At the PET-OMAD-S (machine-learned potential) level, ordered Ta0.5Nb0.5C (space group C2/m) shows a compression modulus of 290 GPa. In experiments on TiO2 (phase not stated), the electron affinity is 4.1 eV (from conduction band minimum versus vacuum). At the r2SCAN level, the (001) surface of TiO2 (space group Pnma) (13.5 Å film) shows an electron affinity χ of 3.88 eV. According to LDA, the (001) surface of LaNiSi2 (space group Cmcm) (4.1 Å film) has a workfunction of 3.83 eV. At the HSE06 level, As4 Ru1(010) (space group P21/c) (film thickness 7.6 Å) shows an electron affinity χ of 4.64 eV. At the PBE level, ordered AlP0.5As0.5 (space group R3m) shows a calculated largest gap near EF of 1.416 eV and a calculated ε(lowest unoccupied) − ε(highest occupied) of 1.416 eV. According to HSE06@PBE, Al1 In1 O3 (space group R32) has a calculated energy gap of 4.16 eV. According to PBE+D4, the (010) surface of FeB-type LaSi (space group Pnma) (5.9 Å film) has a workfunction of 3.03 eV. According to r2SCAN, substitutional arsenic (AsSi) (site 2 of 2) in R8 Si (1 in every 32 substituted) has an a-axis lattice constant of 9.448 angstrom, a unit cell dimension c of 5.666 angstrom, a ⟨dNN⟩ (dopant site, 4-fold coordination) of 2.461 angstrom and a ΔV_atom/V_atom of 0.543 %. According to PBE, a neutral nitrogen-site vacancy (VN) (site 1 of 3) in ordered Sc0.8In0.2N (space group R-3m) (30-atom simulation cell) has an average outward relaxation of the first-neighbor shell around the defect of 0.102 angstrom and a max. displacement of host atoms of 0.106 angstrom. According to optB88-vdW, a neutral indium-site vacancy (VIn) in In2 Ni1 (space group Fm-3m) (24-atom host supercell, Ni-rich regime) (remark: doubtful: it includes the strain energy of another functional's geometry) has a formation energy of 1.34 eV. According to LDA, MgSn2PbO4 (space group I4mm) has an atomic volume of 17.0 A^3/atom. At the r2SCAN level, Ni1 Pt1 Si2 (space group Pmc21) shows an atomic volume of 13.5 A^3/atom. In experiments on Se2 Si1 (Ibam), the volume is 28.28 Å³/atom (diffraction). According to PBE+D3(BJ), Se2 Si1 (space group Ibam) has an atomic volume of 27.0 A^3/atom. According to PBEsol, ordered Hg0.5Zn0.5Se (space group P3m1) has a calculated ε(lowest unoccupied) − ε(highest occupied) of 0.000 eV. According to LDA, the (11-20) surface of Cu2InAlSe4 (space group P-3m1) (5.9 Å film) has an electron affinity χ of 4.65 eV. According to HSE06, a tellurium substitutional on bromine (TeBr) in ordered Li0.5Na0.5Cl0.5Br0.5 (space group R3m) (1-in-7 doping, with -1.5% equibiaxial strain parallel to (0001)) has a calculated largest gap near EF of 3.606 eV, a calculated ε(lowest unoccupied) − ε(highest occupied) of 0.000 eV, a net magnetic moment of the simulation cell (spin only) of 1 μ_B and a maximum local spin moment of 0.439 μ_B. At the r²SCAN+D3(BJ) level, an atomically thin sheet of Hf1 S1 Se1 (space group Cm) (2 ML) shows a nearest-neighbor distance averaged over all atoms of 2.573 angstrom, a z_max − z_min of the atomic positions of 9.309 angstrom and an average spacing between adjacent layers of 6.120 angstrom. At the PBE+D3 level, Br1 Cl5 K6(110) (space group P2/m) (film thickness 7.9 Å) shows an IP of 5.18 eV. At the r²SCAN0 level, ordered In0.4Ga0.2Al0.4P (space group R3m) shows a calculated energy gap of 2.77 eV. According to LDA, Bi2 O2 Se1(101) (space group I4/mmm) (film thickness 11.0 Å) has a surface formation energy of 0.63 J/m2. At the PBE+D3 level, InGaSb2 (space group P3m1) (remark: doubtful: it includes the strain energy of another functional's geometry) shows an E_f of -0.10 eV atom⁻¹. At the HSE06@PBE level, Mg1 Pb2 Se1 Te2(110) (space group I4mm) (film thickness 9.4 Å) shows a calculated min. direct gap of 1.456 eV. At the PBEsol level, the (0001) surface of Pd3Zn (space group P63/mmc) (6.8 Å film) shows a workfunction of 5.08 eV. At the PBEsol level, Ge5 Si7 (space group R3) shows an E_f of 0.03 eV atom⁻¹. At the HSE06@PBE level, ordered Hf0.5Zr0.5O2(010) (space group Pmmn) (film thickness 7.1 Å) shows an electron affinity χ of 1.60 eV. At the PBE level, Al1 N6 Sc2 Y3 (space group P2/m) shows an a-axis lattice constant of 5.732 angstrom, a length of lattice vector b of 3.291 angstrom and a unit cell dimension c of 8.072 angstrom. At the RPBE level, a germanium substitutional on antimony (GeSb) in ordered InP0.5Sb0.5 (space group P3m1) (1-in-9 doping, with +0.5% equibiaxial strain parallel to (0001)) (remark: doubtful: it includes the strain energy of another functional's geometry) shows a substitution energy E_sub of 0.24 eV. At the PBEsol+U level, a neutral zinc-site vacancy (VZn) (site 3 of 3) in ordered Mg0.25Zn0.75O (space group Pm) (32-atom simulation cell) shows a net magnetic moment of the simulation cell (spin only) of 2 μ_B and a maximum local spin moment of 0.276 μ_B. According to HSE06, an atomically thin sheet of Ni1 O2 (at an in-plane biaxial strain of -1.5%) has an electron affinity χ of 6.70 eV. At the PBEsol level, O4 Ru1 V1(010) (space group Cmmm) (film thickness 13.1 Å) shows a near-Fermi-level density of states (DOS, window half-width ≈ 0.2 eV) of 0.674 states/eV per atom. At the PBEsol level, the (101) surface of PtO (space group P42/mmc) (5.3 Å film) shows a nearest-neighbor distance averaged over all atoms of 1.887 angstrom, a slab thickness between the outermost nuclei of 3.087 angstrom and a shortest interatomic distance d_min of 1.864 angstrom. At the PBEsol level, a neutral Mg vacancy in MgScGaO4 (space group Imma) (28-atom cell) shows a net magnetic moment of the simulation cell (spin only) of 2 μ_B and a maximum local spin moment of 0.406 μ_B.